Simulation summary

crystal	symmetry	system	theory	remark	result	experimental value
Sn2CuPt	-	thin (10-10)-oriented layer, about 11 Å thick, with germanium in place of the outermost tin	DFT (LDA)	-	D(E) averaged from about 0.2 eV below to about 0.2 eV above E_F 0.501 states/eV per atom	-
Sn3SeTe2	P-3m1	N_Se, on 1 of 4 sublattice sites	MACE-MPA-0 (machine-learned potential)	-	substitution energy E_sub 2.26 eV	-
Sn3ZrSi4S2O14	Pm	-	DFT (LDA)	-	cell volume per atom 12.3 Å³/atom	-
NaCl-type SrTe	-	-	HSE06@PBE	-	calculated direct band gap 3.232 eV	smallest direct gap = 3.6 eV (optical spectroscopy)
Ta2Nb4C3	Cm	-	DFT-PBE	-	D(E) averaged from about 0.4 eV below to about 0.4 eV above E_F 0.421 states/eV per atom	-
Ga2AlN3	P63mc	neutral Li interstitial, 48-atom cell, from the pure elements	DFT-PBEsol	-	formation energy E_f 2.52 eV	-
CoP	Pnma	-	DFT-PBEsol	-	a 4.999 Å; length of lattice vector b 3.235 Å; c 5.465 Å; calculated density 6.756 g/cm^3; average nearest-neighbour interatomic distance 2.177 Å; shortest interatomic distance d_min 2.177 Å	a = 5.6 Å (oP8, on the paper's own axes), density = 6.24 g/cm³ (MnP type)
Ruddlesden–Popper Ti2Sr3O7	-	N_O (site 3 of 3), with 7.14% nitrogen	LAK	doubtful	calculated width of the largest electronic gap close to E_F 0.597 eV	undoped Ti2Sr3O7 (I4/mmm): band gap = 3.44 eV (powder, 295 K, diffuse reflectance)
PdNiGe2	Pmn21	(100) surface, 14.3 Å film	optB88-vdW	-	workfunction 4.79 eV	-
L12 Pt3Y	Pm-3m	Vac_Pt (q = 0), periodic cell with 32 atoms	DFT-PBEsol	-	average outward displacement of the defect's nearest neighbors -0.028 Å; maximum host-atom displacement 0.103 Å	-
SnNiAu	I4/mmm	(001) surface plane, 18.8 Å thick film	PET-OMat-S (machine-learned potential)	-	surface energy 0.56 J/m2	-
PdP2	C2/c	(001) surface plane, 12.4 Å thick film	DFT-HSE06	-	calculated E_g 0.00 eV	bulk PdP2 (C2/c): band gap = 0.65 eV
CuPt-ordered Ga2PAs	-	Vac_Ga (q = 0) (next to 3 As and 1 P), 28-atom supercell, referenced to the pure elements	DFT (LDA)	doubtful: it includes the strain energy of another functional's geometry	formation energy E_f 3.84 eV	-
AlCu5	P2/m	(001) surface plane, 19.0 Å thick film	EAM (force field)	-	surface energy 1.30 J/m2	-
AlN	F-43m	-	PBE0@PBE	-	calculated E_g 5.20 eV	band gap = 5.34 eV (zinc blende, indirect)
B3PAsSb	P3m1	(11-20) surface plane, 5.1 Å thick film	WC	doubtful: it includes the strain energy of another functional's geometry	surface energy 1.49 J/m2	-
NiCoFe	P3m1	Pt_Fe, on 1 of 9 sublattice sites	DFT-PBEsol	-	a 2.480 Å; c 6.113 Å; average distance from the impurity site to the 12 nearest atoms 2.527 Å; volume change per atom 1.774 %	-
vacancy-ordered double perovskite PtRb2Br6	Fm-3m	-	PBE0	-	calculated width of the largest electronic gap close to E_F 3.082 eV; calculated electronic gap between occupied and empty levels 3.082 eV	-
Ga2InPAs2	P3m1	(11-20) surface plane, 10.3 Å thick film	PBE0	-	EA 3.55 eV	-
Pt	-	(001) surface plane, 9.8 Å thick film	DFT-PBE	-	D(E) averaged from about 0.2 eV below to about 0.2 eV above E_F 1.744 states/eV per atom	-
MoW	Imma	(010) surface plane, 4.4 Å thick film	DFT-PBEsol	doubtful	D(E) averaged from about 0.2 eV below to about 0.2 eV above E_F 0.980 states/eV per atom	-
cubic diamond (C)	-	(111) surface plane, 14.4 Å slab, dangling bonds saturated with H	DFT-r2SCAN	-	calculated direct band gap 3.086 eV	bulk C (diamond, Fd-3m): smallest direct gap = 7.5 eV (approximate)
InGaS3	R3c	-	DFT-PBEsol	-	a 6.356 Å; c 17.01 Å	-
CrTiZrN3	Imm2	-	DFT-PBE	-	magnetization M 0.36 μ_B/atom	-
B2 CoHf	-	-	DFT-PBEsol	not the ground state	a 3.126 Å; calculated density 12.91 g/cm^3; average nearest-neighbour interatomic distance 2.707 Å; shortest interatomic distance d_min 2.707 Å	a = 3.165 Å (primitive cubic, powder, mechanically alloyed)
CdZnO2	R3m	As substituting for O (next to 3 Cd and 1 Zn), 1 in 14	DFT-PBE	-	substitution energy E_sub 4.34 eV	-
CaF2-type NiSi2	-	Vac_Ni (q = 0), Si-rich environment, 24 atoms per supercell	optB88-vdW	doubtful: it includes the strain energy of another functional's geometry	formation energy E_f 1.07 eV	-
Ti2CaBaO6	P4mm	Vac_Ti (q = 0) (5-fold site), 30-atom supercell, referenced to the pure elements	RPBE	doubtful: it includes the strain energy of another functional's geometry	formation energy E_f 13.26 eV	-
Cd3SSeTe	Imm2	-	DFT-PBE	-	cell volume per atom 30.2 Å³/atom	-
γ-TaNO	-	(001) surface plane, 12.8 Å thick film	DFT-PBE	-	calculated E_g 1.72 eV	bulk TaNO (C2/m): optical gap = 2.15 eV (roughly, at an unstated temperature)
Hg3CdPb2Se2Te4	Cm	-	PET-MAD-S 1.6 (machine-learned potential)	-	highest Γ-point phonon frequency of the simulation cell 174.1 cm-1; mixing energy relative to PbCd2SeTe2 and PbHg2SeTe2 in the Cm structure 3.325 meV atom⁻¹	-
Ge3Si2C	P3m1	Ga_Si (next to 4 Ge), on 1 of 8 sublattice sites	GFN1-xTB (tight binding)	-	D(E) averaged from about 0.4 eV below to about 0.4 eV above E_F 0.182 states/eV per atom	-